RuIn<sub>3</sub> (space group P4<sub>2</sub>/mnm) / MS2 / volume: 22.1 Å³ per atom
tetradymite-type Sb<sub>2</sub>Te<sub>2</sub>Se / revPBE+D3 / volume: 28.9 Å³ per atom; vs expt.: volume 30.32 Å³/atom (302 K, diffraction)
CsAg<sub>5</sub>Te<sub>3</sub> (space group P4<sub>2</sub>/mnm) / B3LYP / calculated band gap: 1.32 eV
Ni3Sn-type Mg<sub>3</sub>Cd / DFT-r2SCAN / volume: 21.4 Å³ per atom
Ba<sub>2</sub>In<sub>2</sub>Se<sub>5</sub> (space group Pbca) / DFT-PBEsol / formation energy: -1.26 eV per atom
K2CrO4 (space group Pnma) / DFT-PBEsol / volume: 16.5 Å³ per atom; vs expt.: volume 16.84 Å³/atom (diffraction)
TmAu<sub>2</sub> (space group I4/mmm) / r2SCAN+D4 / formation energy: -0.96 eV per atom
Cs2AgBiCl6 double perovskite (space group Fm-3m) / B3LYP / calculated band gap: 3.32 eV; vs expt.: band gap 2.77 eV (cubic double perovskite, powder, optical absorption)
Ca2MgSi2O7 (space group P-421m) / PBE0 / calculated least direct gap: 7.49 eV
Ce<sub>6</sub>Si<sub>4</sub>S<sub>17</sub> (space group P-1) / RPBE / volume: 25.1 Å³ per atom; vs expt.: volume 23.41 Å³/atom (diffraction)
siderite (FeCO<sub>3</sub>) (space group R-3c) / revPBE+D3 (remark: D3 may have made this false) / electronic permittivity: 6.54
Cr<sub>2</sub>(SO<sub>4</sub>)<sub>3</sub> (space group R-3) / r2SCAN0 / volume: 12.3 Å³ per atom; vs expt.: volume 12.30 Å³/atom (diffraction)
B2 YRh (space group Pm-3m) / BEEF-vdW / formation energy: -0.88 eV per atom; vs expt.: formation enthalpy -152 kJ/mol (298 K, high temperature calorimetry)
rock-salt ZrN (space group Fm-3m) / r2SCAN+D3 / bulk modulus: 271 GPa; vs expt.: bulk modulus 248 GPa
Gd<sub>2</sub>CuO<sub>4</sub> (space group I4/mmm) / HSEsol / volume: 12.4 Å³ per atom; vs expt.: volume 12.85 Å³/atom (diffraction)
FeTe2O5Br (space group P21/c) / LAK / formation energy: -1.25 eV per atom